rhombohedral GaZnSrBa (space group R3m); r2SCAN; resistivity from phonons at 300 K (in the basal plane): 82.68 μΩ cm; resistivity from phonons at 300 K (along c): 370.5 μΩ cm; electron-phonon coupling constant λ: 0.573; electrons' mean free path at 300 K: 2.504 nm
monoclinic Sn6S5Te (space group C2/m); r2SCAN; formation energy: -0.37 eV/atom
CaIrO3-type MgGeO3, under biaxial strain of +2% in the (010) plane; HSE06; calculated band gap: 4.32 eV [experimental value: unstrained MgGeO3 (Pbca): optical gap = 5.68 eV (polycrystal, 295 K, diffuse reflectance)]
monoclinic Al4S4TeSe (space group Cm); r2SCAN; electron effective mass: 0.70 m_e
tetragonal NiMoTi2 (space group P4/mmm); PET-OMat-S (machine-learned potential); formation energy: -0.28 eV/atom
rhombohedral Pb2TeI2 (space group R-3m); LDA; electron effective mass: 0.20 m_e
monoclinic AgRbCsSb (space group P2_1/m); SCAN+rVV10; calculated smallest direct gap: 1.327 eV
orthorhombic ordered Zn0.75Cd0.25O (space group Pmmm); PBEsol (remark: without LO-TO splitting); highest zone-center phonon: 508 cm-1
Hf2GeN (space group P63/mmc); WC; volume: 15.0 Å³/atom
tetragonal Al4Co6NbTa (space group I4/mmm), under biaxial strain of -0.75% in the (001) plane; PBEsol (remark: without LO-TO splitting); highest zone-center phonon: 414 cm-1
tetragonal Sc2MgSiO6 (space group I4/m); r2SCAN (remark: doubtful); hole mass (harmonic mean over directions): 3.270 m_e
cubic SnCd (space group Pm-3m), same cell size and shape as InSn; r2SCAN+rVV10; density of states within about 0.2 eV of the Fermi level: 0.482 states/eV per atom; mean Fermi velocity: 12.48 10⁵ m/s